{"compound": "monoclinic ordered Sn0.5Ge0.5O2", "space_group": "P2/c", "system": "-3.6% biaxial strain in the (100) plane", "method": "r2SCAN", "remark": "without LO-TO splitting", "top zone-centre optical mode [cm^-1]": 826}
{"compound": "orthorhombic ordered Sc0.75Al0.25N", "space_group": "Pmmm", "system": "+0.75% biaxial strain in the (100) plane", "method": "r2SCAN", "remark": "doubtful: two programs disagree under PBEsol", "lowest zone-center optical phonon frequency (negative if imaginary) [cm^-1]": -130.3}
{"compound": "L10 MnGa", "space_group": "P4/mmm", "system": "at 3 GPa", "method": "PW91", "total magnetic moment per atom [μB/atom]": 1.22}
{"compound": "In4Te2SeS", "space_group": "P3m1", "method": "PBE+D3(BJ)", "lattice parameter a [Å]": 4.138, "c-axis lattice parameter [Å]": 16.74, "density [g/cm³]": 5.523, "mean nearest-neighbor separation [Å]": 2.719, "minimum first-shell distance around Te [Å]": 2.807, "largest Te–ligand distance in the first coordination shell [Å]": 2.811}
{"compound": "orthorhombic TiBi2S6", "space_group": "Fdd2", "method": "PBE", "V/N [Å³ per atom]": 35.6}
{"compound": "trigonal SnPb3Ge4", "space_group": "P3m1", "method": "PET-MAD-S 1.6 (machine-learned potential)", "formation energy from the elements [eV atom⁻¹]": 0.19}
{"compound": "wurtzite zinc(II) sulfide", "space_group": "P6_3mc", "system": "+1.2% biaxial strain in the (0001) plane", "method": "MACE-MPA-0 (machine-learned potential)", "V/N [Å³ per atom]": 20.6, "experimental value": "unstrained ZnS (P63mc): volume = 19.81 Å³/atom (diffraction)"}
{"compound": "monoclinic W3Ag", "space_group": "P2/m", "method": "MACE-MPA-0 (machine-learned potential)", "lowest zone-center optical phonon frequency (negative if imaginary) [cm^-1]": 48.49}
{"compound": "LuNbO4", "space_group": "P-4m2", "system": "at 16 GPa", "method": "HSE06@PBE", "calculated direct gap Eg,dir [eV]": 4.552}
{"compound": "tetragonal NaCuTe", "space_group": "P4/nmm", "method": "r²SCANh", "calculated direct gap Eg,dir [eV]": 1.778}
{"compound": "trigonal In6P3As2Sb", "space_group": "P3m1", "system": "-1% biaxial strain in the (0001) plane", "method": "PBEsol", "V/N [Å³ per atom]": 27.4}
{"compound": "MgSn5O6", "space_group": "P3m1", "method": "PBE", "remark": "doubtful", "average electron effective mass [mₑ]": 0.73}
{"compound": "monoclinic ZnGe3O7", "space_group": "C2", "method": "MACE-MPA-0+D3(BJ) (machine-learned potential)", "remark": "without LO-TO splitting", "top zone-centre optical mode [cm^-1]": 846}
{"compound": "GeSb2SeTe3", "system": "isolated sheet, -1.5% biaxial strain in its plane", "method": "r2SCAN", "remark": "doubtful", "ionisation energy [eV]": 4.93}
{"compound": "trigonal Au4Ag2Pd3Sb3", "space_group": "P3m1", "method": "vdW-DF", "electronic DOS in a window of about ±0.4 eV centered on the Fermi energy [states/eV per atom]": 0.492}
{"compound": "AuGa3", "space_group": "I4/mmm", "method": "PBEsol", "formation energy from the elements [eV atom⁻¹]": -0.04}